Compound & Space group & experiment & Method & Cell volume per atom [Å3/atom] \\
\hline
manganese iron aluminum silicide MnFeAl3Si & P42/mnm & - & r2SCAN meta-GGA & 12.3 \\
yttrium cobalt manganese fluoride YCoMnF7 & P21/c & - & r2SCAN+U & 12.4 \\
silver magnesium oxide Ag2MgO2 & P-1 & - & r2SCAN meta-GGA & 14.0 \\
Y2BeSi2 & C2/m & - & r2SCAN meta-GGA & 19.0 \\
Ni2Sb2Te5 & P-3m1 & - & r2SCAN+rVV10 & 25.6 \\
Hf-Sn compound HfSn3 & Cmmm & - & r2SCAN meta-GGA & 25.9 \\
Ge7S12F4 & P-4 & - & r2SCAN+rVV10 & 21.5 \\
chromium boride CrB2 & P63/mmc & CrB2 (P6/mmm): volume 7.82 Å³/atom (diffraction) & r2SCAN meta-GGA & 7.8 \\